First-principles data

15R-zinc(II) sulfide (R3m, no. 160) / HISS / calculated electronic band gap 3.96 eV; vs observed: ZnS (phase not stated): band gap = 3.68 eV (bulk, approximate value)
C₆H₄FNO (P2₁, no. 4) / DD-PBE0 / calculated electronic band gap 3.02 eV
RbK₂Tl₃I₆ (C2/m, no. 12) / HSE06 / calculated electronic band gap 3.85 eV
magnesium boron nitride (P4/mmm, no. 123) / evGW0@r2SCAN / calculated electronic band gap 1.95 eV
BaZrN₂ (R-3m, no. 166), +1.6% biaxial strain in the (10-10) plane / TM / calculated electronic band gap 0.00 eV; vs observed: unstrained BaZrN2 (P4/nmm): band gap = 1.97 eV (polycrystal, optical absorption edge)
Pb₂CdZnSe₄ (Pm, no. 6) / HSE06 / calculated electronic band gap 1.95 eV
Al₅P₂AsSb₂ (R3m, no. 160) / GW (G0W0@r2SCAN) / calculated electronic band gap 1.04 eV
strontium indate (C2/m, no. 12) / evGW0@r2SCAN / calculated electronic band gap 2.50 eV; vs observed: SrIn2O4 (tunnel structure, Pnma): band gap = 3.6 eV